Computed values

intermetallic La2CuAl7 [P4mm, No. 99] / HISS / mean atomic volume: 20.3 A^3/atom
CuC2N3 [Cmcm] / rVV10 / mean atomic volume: 13.4 A^3/atom
CdZn3S3Se [P3m1] / Stillinger-Weber (force field) / mean atomic volume: 21.8 A^3/atom
Ti2Pd2NiCuZn2 [P-4m2] / HSE06 / mean atomic volume: 13.9 A^3/atom
8H-SiC [P63mc], at 2 GPa / PBEsol / mean atomic volume: 10.2 A^3/atom; vs experiment: SiC (8-layer polytype, P63mc) at ambient pressure: volume 10.34 Å³/atom (diffraction)
francium copper sulfide (FrCu3S2) [P-3m1, No. 164] / BLYP+D4+SOC / mean atomic volume: 27.8 A^3/atom
yttrium silver platinum phosphide (Y2Ag3Pt3P2) [Fmm2, No. 42] / TM / mean atomic volume: 18.0 A^3/atom
Li4OI2 [I4/mmm] / MS-PBEl (remark: doubtful: it relaxed to a cell whose proportions differ from the given one's by over 8%) / mean atomic volume: 20.1 A^3/atom
platinum(II) sulfide [P42/m, No. 84], +0.75% biaxial strain in the (001) plane / HISS+SOC / mean atomic volume: 17.1 A^3/atom; vs experiment: unstrained PtS (P42/mmc): volume 18.36 Å³/atom (diffraction)
intermetallic Ti2CuAg3 [P-6m2, No. 187], -1.5% biaxial strain in the (11-20) plane / HSE06 / mean atomic volume: 15.9 A^3/atom
Sc2GeSe4 [R-3m, No. 166] / rVV10 / mean atomic volume: 26.4 A^3/atom
CsRb2SbF6 [R3, No. 146] / r2SCAN+D4 / mean atomic volume: 21.3 A^3/atom
IrAl2 [P-62m] / HSE03 / mean atomic volume: 14.4 A^3/atom
CuInSSe [I212121, No. 24] / B3PW91 / mean atomic volume: 23.3 A^3/atom
niobium gold zinc carbide (Nb4AuZnC2) [P-6m2, No. 187] / PBEsol / mean atomic volume: 14.4 A^3/atom
PtPdGeSi [Pmn21] / optB86b-vdW / mean atomic volume: 15.8 A^3/atom
titanium copper boride (TiCuB) [Cmcm, No. 63], -0.75% biaxial strain in the (001) plane / PBEsol / mean atomic volume: 10.5 A^3/atom
Ba3In2O5Se [P4/mmm, No. 123] / LDA / mean atomic volume: 18.0 A^3/atom
intermetallic Mg2Sc2Rh3 [R-3m, No. 166] / PET-MAD-S 1.6 (machine-learned potential) / mean atomic volume: 17.8 A^3/atom
AuIn2AsTe2 [I-4m2, No. 119] / PBEsol / mean atomic volume: 31.0 A^3/atom
β-lithium antimonide / rMS-RPBEl / mean atomic volume: 17.9 A^3/atom; vs experiment: volume 17.75 Å³/atom (diffraction)
GeSi5C2 [R3m, No. 160] / PBEsol / mean atomic volume: 14.6 A^3/atom
NaLiCdTiO4 [I-4, No. 82] / MS-PBEl / mean atomic volume: 13.8 A^3/atom
In6PSb5 [C222, No. 21], at 0.5 GPa / PBEsol / mean atomic volume: 32.6 A^3/atom